Q: What does r2SCAN linear response, mean field give for KCu(CO3)F (Pmc21)?
A: The mean-field Néel temperature by linear response is 224 K.

Task: estimate the vdW-DF-cx result for AgCu2NbSe4 (I-42m).
Answer: calculated band gap 0.85 eV

Q: What does vdW-DF-cx give for SrSnS2 (Pc)?
A: The density is 4.30 g/cm³.

Task: estimate the G0W0@r2SCAN (without spin-orbit coupling, for such light atoms) result for NaNO2 (Imm2).
Answer: calculated least direct gap by G0W0 with spin-orbit coupling 7.28 eV and calculated excess of the least direct gap over the band gap by G0W0 with spin-orbit coupling 0.19 eV

Q: What does vdW-DF3-opt2 give for MgTeO3 (magnesium tellurite) (R-3)?
A: The energy of formation is -1.89 eV/atom.

Task: estimate the r2SCAN+U result for KBiTi2O6 (Pmm2).
Answer: volume 13.0 Å³/atom

Q: What does r2SCAN meta-GGA give for TlYTe2 (I4/mcm)?
A: The net moment is 0.00 μB/atom.

Q: What does the Bethe-Salpeter equation (on r2SCAN's bands) give for BaSO4 (barium sulphate) (Pnma)?
A: The binding energy of the lowest singlet exciton by the Bethe-Salpeter equation is 1.245 eV, the height of the first bright exciton above the lowest singlet is 23 meV, the separation of the lowest singlet from the first that isn't dark is 23 meV, the total oscillator strength of the first bright exciton is 0.44 per nm³ and the best-polarised oscillator strength of the first bright exciton is 1.3 per nm³.

Task: estimate the r2SCAN meta-GGA result for FeBeB (Pnma).
Answer: net moment 0.00 μB/atom

Q: What does r2SCAN+rVV10 give for C15 GdMg2?
A: The largest atomic moment is 7.65 μB, the magnetisation is 0.00 T, the size of the spin polarisation at Fermi level is 0.0 % and the lead of parallel spins over the best other order is -12 meV per magnetic atom.

Task: estimate the TASK result for double perovskite Ba2YSbO6 (Fm-3m).
Answer: calculated excess of the least direct gap over the band gap in TASK 0.04 eV

Task: estimate the r2SCAN+rVV10 result for La2CI2 (R-3m).
Answer: net moment 0.00 μB/atom

Task: estimate the DFT (PBE) result for ZrPt3 (P63/mmc).
Answer: volume 16.6 Å³/atom
When ZrPt3 (Pm-3m) is measured, the volume is 15.88 Å³/atom (diffraction).

Task: estimate the r2SCAN meta-GGA result for Gd6N3Cl4F5 (P-4m2).
Answer: net moment 0.00 μB/atom

Q: What does DFT (PBEsol) give for Na3Sr(SO4)2F (Fmm2)?
A: The density is 2.92 g/cm³.

Task: estimate the G0W0@r2SCAN result for CsMgPO4 (caesium magnesium phosphate) (P21/c).
Answer: calculated excess of the least direct gap over the band gap by G0W0, before the exciton 0.07 eV

Q: What does DFT (PBE) give for RbBrCl4 (I4/mcm)?
A: The density is 2.40 g/cm³, the energy above competing phases is 43 meV/atom and the cohesive energy is 2.01 eV/atom.

Q: What does r2SCAN meta-GGA give for KOsBr5 (Cmmm)?
A: The energy of formation is -0.61 eV/atom.

Q: What does r2SCAN meta-GGA give for Cu3O4 (P4/m)?
A: The volume is 12.5 Å³/atom.

Q: What does r2SCAN meta-GGA give for Rb2NiP2 (Cmcm)?
A: The Debye mean of the sound speeds is 2.14 km/s, the highest sound speed in any direction is 3.93 km/s, the lowest sound speed in any direction is 1.45 km/s, the acoustic impedance of a polycrystal is 12.4 MRayl and the least lattice thermal conductivity at 300 K by Cahill's model is 0.44 W/(m K).

Q: What does r2SCAN meta-GGA give for BaCuAuO4 (C2/m)?
A: The bulk modulus is 64 GPa.

Q: What does r2SCAN+rVV10 give for RbSrBrCl2 (P4/mbm)?
A: The density is 3.11 g/cm³, the energy above competing phases is 55 meV/atom and the cohesive energy is 3.88 eV/atom.

Q: What does r2SCAN meta-GGA give for NbNi3 (Pmmn)?
A: The net moment is 0.00 μB/atom.

Q: What does r2SCAN meta-GGA give for V2CoB6 (R-3m)?
A: The volume is 7.8 Å³/atom.

Q: What does rev-vdW-DF2 give for BSF (Amm2)?
A: The net moment is 0.00 μB/atom.

Task: estimate the r2SCAN meta-GGA result for YMnCo (I41md).
Answer: net moment 0.00 μB/atom

Q: What does DFT (PBE) give for WReB4 (P-6m2)?
A: The net moment is 0.00 μB/atom.

Task: estimate the r2SCAN meta-GGA result for NaAuS4O14 (P21/c).
Answer: volume 14.8 Å³/atom
As measured, it has a volume of 14.28 Å³/atom (153 K, diffraction).

Task: estimate the r2SCAN meta-GGA result for ZnAl2S4 (zinc aluminum sulfide) (Pc).
Answer: electronic permittivity by r2SCAN 4.76

Q: What does r2SCAN+rVV10 give for Fe2Cl7 (P-31m)?
A: The energy of formation is -0.89 eV/atom.

Q: What does r2SCAN+rVV10 give for RbFeAs (P4/nmm)?
A: The energy of formation is -0.33 eV/atom.

Q: What does r2SCAN meta-GGA give for Cs2CaH4 (I4/mmm)?
A: The volume is 23.4 Å³/atom.